First-principles data

At the r²SCAN+rVV10 level, BaCu2Se2(101) on BiF3(100) shows a W_sep of 1.45 J/m2, a smallest cross-interface atomic separation of 2.55 angstrom and a dipole-induced potential shift at the interface of 0.853 eV.
According to HSE06+SOC, Al0.1875Ga0.8125Sb/AlSb, coherently strained to (001)-oriented AlSb has a CBM of the second layer relative to the first layer of 0.436 eV, a VBM of the first layer relative to the second layer of 0.416 eV, a calculated bandgap of the first layer of 0.691 eV and a calculated bandgap of the second layer of 1.54 eV.
According to r²SCAN+rVV10, Ni3N(10-11) on Rb2P3(111) (remark: this method failed a lab check: work of separation) has a W_sep of 1.91 J/m2.
According to r²SCAN+rVV10 with HSE06 band edges, Sn2S3(001) on a BaTi2O5(10-1) substrate has a VBM of the film relative to the substrate of 2.51 eV and a CBM of the film relative to the substrate of 0.161 eV.
According to r²SCAN+rVV10, CuCrO2(1-102) on CaS(100) has a W_sep of 0.672 J/m2, a smallest cross-interface atomic separation of 2.27 angstrom and a dipole-induced potential shift at the interface of 0.798 eV.
At the r²SCAN+rVV10 level, Hf3Al3C5(0001) on TlBiTe2(0001) (remark: this method failed a lab check: work of separation) shows a W_sep of 1.14 J/m2.
According to r2SCAN, the Zn/InGaAs2(110) interface has an interface energy of 0.644 J/m2.
At the r²SCAN+rVV10 level, Mo2C(101) on Gd2BiO2(101) shows a W_sep of 2.35 J/m2, a smallest cross-interface atomic separation of 2.05 angstrom and a work function difference (film minus the substrate) of 1.57 eV.
At the r²SCAN+rVV10 with HSE06 band edges level, P4/mmm MnPt(101) on P42/mnm GeO2(100) (remark: this method failed a lab check: a barrier's change between two metals on one substrate) shows a φ_Bn of 1.18 eV and a φ_Bp of 2.57 eV.
According to HSE06, Ca2CdAs2 [Cm] has a calculated minimum direct band gap of 1.38 eV and a calculated band gap with SOC of 1.30 eV. Experiment gives Ca2CdAs2 (Cm) a band gap of 1.0 eV (UV/vis absorption).
At the r²SCAN+rVV10 level, ZrAl3(101) on Zn2V2O7(110) (remark: this method failed a lab check: work of separation) shows a W_sep of 1.87 J/m2.
According to r²SCAN+rVV10, DyH2(111) on InGaSb2(112) [zincblende (110)], coincidence cell 3 has a smallest cross-interface atomic separation of 2.81 angstrom and a dipole-induced potential shift at the interface of -1.33 eV.